Computed values

PET-OMAD-S (machine-learned potential) run on ordered Hf0.25Zr0.5Ti0.25O2 (#111), at 5 GPa finished: volume = 10 Å³ per atom
DFT-PBEsol run on In2AlGaSb4 (P3m1) finished: volume = 32 Å³ per atom
PET-MAD-S 1.6 (machine-learned potential) run on tetragonal YOCl (P4/nmm) finished: volume = 17 Å³ per atom [measured: volume = 16.75 Å³/atom (diffraction)]
DFT-PBEsol run on Ir4Ni2Ge3 (#38) finished: volume = 13 Å³ per atom